First-principles data

- MgZrZn2 in Amm2: r²SCAN computed bandgap energy 0.00 eV
- magnesium cadmium mercury sulfide MgCd2HgS4 in Pm: DD-RSH-CAM computed bandgap energy 2.68 eV
- Cu2HgSnS4 in I-42m: HSE computed bandgap energy 0.73 eV [expt.: band gap = 0.83 eV (powder, UV/Vis/NIR diffuse reflectance)]
- ScAlSi2O7 in C2, constrained to the LuAlSi2O7 lattice: r²SCAN computed bandgap energy 4.83 eV
- Sr-Pd-Au compound SrPd2Au4 in I4/mmm: HSE computed bandgap energy 0.00 eV
- pyrochlore lutetium dititanate, under an applied pressure of 4.5 GPa: optB88-vdW computed bandgap energy 2.62 eV
- indium gallium antimonide In2GaSb3 in P3m1: SCAN computed bandgap energy 0.00 eV
- magnesium cadmium zinc telluride MgCdZnTe3 in Cm: HSEsol computed bandgap energy 2.10 eV
- Ga5P3Sb2 in I-4m2, constrained to the Al5P3Sb2 lattice: LDA (remark: doubtful: the gap is so narrow that the bands may be crossed or inverted) computed bandgap energy 0.10 eV
- antifluorite dicalcium silicide: r2SCANh computed bandgap energy 1.17 eV [expt.: Ca2Si (Pnma): band gap = 0.9 eV (298 K, from conductivity slope or optical absorption edge, not stated which)]
- thallium zinc rhodium iodide TlZnRhI6 in P312, constrained to the TlCdRhI6 lattice: revPBE0 computed bandgap energy 2.88 eV
- In3Ga2As5 in R3m, +3% biaxial strain in the (0001) plane, other dimensions held: HSE computed bandgap energy 0.21 eV